fcc cobalt | PBEsol (remark: doubtful) | Voigt–Reuss–Hill shear modulus: 120.3 GPa | Hill-averaged Young's modulus: 311.5 GPa | elastic constant C11: 347.7 GPa | elastic constant C12: 205.7 GPa | elastic constant C44: 171.3 GPa | Poisson's ratio νH in the Hill approximation: 0.295; vs expt.: Young's modulus 199.7 GPa (β (fcc), 298 K), C11 225 GPa (298 K), C12 160 GPa (298 K), C44 92 GPa (298 K), Poisson's ratio 0.337 (β (fcc), 298 K); Co (P63/mmc): shear modulus 77 GPa (polycrystal, 298 K)
Cu2GaInO4 [No. 164] | PBE | Voigt–Reuss–Hill shear modulus: 41.63 GPa | Hill-averaged Young's modulus: 112.9 GPa | elastic constant C11: 171.6 GPa | elastic constant C12: 78.19 GPa | elastic constant C13: 94.98 GPa